DFT results

[r2SCAN meta-GGA] ZnInPTe [R3m, No. 160]: bulk modulus K = 59 GPa
[MACE-MPA-0 (machine-learned potential)] CsOsBr6 [R-3m, No. 166], 4 GPa: atomic volume = 31.0 A^3/atom
[DFT (PBEsol)] PtNi [Pmmn, No. 59]: DOS within ~0.2 eV of EF = 1.522 states/eV per atom, degree of spin polarisation around EF = -56.08 %, maximum local spin moment = 0.733 μ_B, MCA energy (positive for easy-axis anisotropy) = 0.587 meV atom⁻¹, magnetocrystalline anisotropy energy density (positive for an easy axis) = 7.271 MJ/m³, local orbital moment on the most magnetic species = 0.023 μ_B; vs experiment: Ni0.5Pt0.5 (alloy, Fm-3m): ordered moment = 0.28 μB (for Ni, magnetic diffuse neutron scattering)
[r2SCAN meta-GGA] CaYSeS [P4mm]: bulk modulus K = 73 GPa
[M05-2X] RbGdTe2 [R-3m]: maximum local spin moment = 7.016 μ_B
[EAM (force field)] Zr2TiCo3Cu6 [Fmmm, No. 69], under biaxial strain of -0.8% in the (001) plane (remark: doubtful: it relaxed to a cell whose proportions differ from the given one's by over 8%): strain energy per atom = 1.198 meV atom⁻¹, average in-plane stress (tensile positive) = -1.805 GPa
[DFT (PBEsol)] ReMoS4, sheet: formation enthalpy = -0.67 eV/atom
[TASK] SrMgO4 [C2, No. 5], (100) in-plane biaxial strain of +1.5%, no out-of-plane cell relaxation: photon energy at which the absorption coefficient reaches 10 μm⁻¹ = 5.031 eV, reflectance (589 nm) = 6.130 %, 589 nm refractive index = 1.658, imaginary refractive index (589 nm) = 0.000, 193 nm refractive index = 1.652, imaginary refractive index (193 nm) = 0.121
[BEEF-vdW] WNb5Al2 [P-4m2, No. 115] (remark: doubtful: it includes the strain energy of another functional's geometry): formation enthalpy = -0.16 eV/atom
[DFT (PBEsol)] Cs2KMoBr6 [Fm-3m]: average electron effective mass = 1.53 m0
[WC] RbZn2Cl5 [C2] (remark: doubtful): hole conductivity effective mass (directional harmonic mean) = 2.977 m0
[DFT (PBEsol)] Ni3C [P6322], +1.5% biaxial strain in the (10-10) plane: atomic volume = 9.6 A^3/atom
[PBEsol+D3(BJ)] Na2CdCl4 [C2/m, No. 12] (remark: doubtful): hole conductivity effective mass (directional harmonic mean) = 0.961 m0
[r2SCAN meta-GGA] MoMn2Ga [Fm-3m] (remark: doubtful): formation enthalpy = -0.08 eV/atom
[MACE-MPA-0 (machine-learned potential)] Zn2AlPN4 [I-4] (remark: without LO-TO splitting): ω_max(Γ) = 821 cm-1
[r2SCAN meta-GGA] GeSi2O6 [C222, No. 21], under biaxial strain of +1.6% in the (001) plane (remark: doubtful): hole conductivity effective mass (directional harmonic mean) = 2.817 m0